Calculated properties

Task: estimate the DFT-r2SCAN result for NiCsO2 (I-42d).
Answer: net spin moment 0.00 μB/atom

Task: estimate the r2SCAN+rVV10 result for Ti4Te5 (C2/c).
Answer: formation energy -0.85 eV/atom

Task: estimate the DFT-r2SCAN result for vanadium dodecaberyllide (I4/mmm).
Answer: shear modulus 154 GPa and Young's modulus (Y) 334 GPa

Task: estimate the r2SCAN+rVV10 result for the (211) facet of In2CdGeAs4 (I-42m).
Answer: surface energy 0.77 J m⁻²

Task: estimate the r2SCAN+U result for AlInCo2O6 (Fdd2).
Answer: net spin moment 0.00 μB/atom

Task: estimate the r2SCAN+U result for GaY3O6 (Ibca).
Answer: calculated E_g^dir 3.74 eV
As measured, GaY3O6 (Cmc21) has a band gap of 5.49 eV (powder, UV-visible absorption).

Q: What does PBEsol+DMFT at 600 K with a fixed double counting, paramagnetic give for Be2RhMn (Fm-3m) (double counting: fixed, bands: pbesol, kelvin: 600)?
A: The DMFT-calculated electronic gap of the paramagnet is 0.0 eV, the max. long-lived local moment m_z (DMFT, PM phase) is 2.92 μ_B and the maximum instantaneous local moment along a single axis (DMFT) is 3.17 μ_B.

Q: What does DFT-r2SCAN give for ErHfCoSi2 (C2/m) (no spin)?
A: The atomic volume is 16.6 Å3/atom.

Task: estimate the DFT-r2SCAN result for TaZnN2 (Pmma) (no spin).
Answer: density 8.45 g/cm³, cohesive energy (E_coh) 5.43 eV/atom and total density of states (TDOS) at E_F 0.065 per eV per atom

Task: estimate the r2SCAN+rVV10 result for LaBiZnO4 (P212121) (no spin).
Answer: density 7.44 g/cm³ and cohesive energy (E_coh) 5.11 eV/atom

Task: estimate the r2SCAN+rVV10 result for PdNi4 (I4/m).
Answer: formation energy 0.04 eV/atom

Q: What does r2SCAN+rVV10 give for SbAsSe4 (P21)?
A: The net spin moment is 0.00 μB/atom.